First-principles data

[SevenNet-0 (machine-learned potential)] alpha-CaF2: energy of formation = -3.9 eV per atom [observed: formation enthalpy -1219.6 kJ/mol (fluorite, 298 K)]
[PBEsol] delafossite ScCuO2 in R-3m, -1.2% uniaxial strain along [0001]: volume = 13 Å³ per atom [observed: unstrained ScCuO2 (R-3m): volume 12.75 Å³/atom (diffraction)]
[RPBE] Ge (remark: without LO-TO splitting): top optical phonon = 271 cm⁻¹ [observed: highest zone-centre phonon 301 cm⁻¹ (Raman spectroscopy)]
[r²SCAN] PtBi2 in Pa-3, #205, same cell size and shape as PtSb2: theoretical band gap = 0.0 eV [observed: unstrained PtBi2 (β, Pa-3): band gap 0 eV (a metal, no gap)]
[PBE] WTiO4 in Cmmm, +3% uniaxial strain along [001], other dimensions held: density of states within about 0.2 eV of the Fermi level = 0.705 states/eV per atom, energy relative to the unstrained cell = 11.81 meV/atom, uniaxial stress, positive in tension = 9.853 GPa
[PBE+D3(BJ)] HgZnNCl in P3m1, #156: density = 6.190 g/cm³, mean distance to the nearest neighbour = 2.140 Å, lattice constant a = 3.810 Å, lattice constant c = 6.731 Å, mean distance from the Hg site to its 3 nearest neighbours = 2.231 Å
[PBE] La4Y2O9 in C2/m, #12, biaxial ε∥ = +2%, (001) plane: lattice constant a = 14.18 Å, lattice constant b = 3.939 Å, lattice constant c = 8.826 Å, density = 6.103 g/cm³, mean distance to the nearest neighbour = 2.318 Å, shortest distance from La to its first shell of neighbours = 2.351 Å
[r²SCAN] antiperovskite Mn3GaC in Pm-3m, #221 (remark: doubtful): bulk modulus = 127 GPa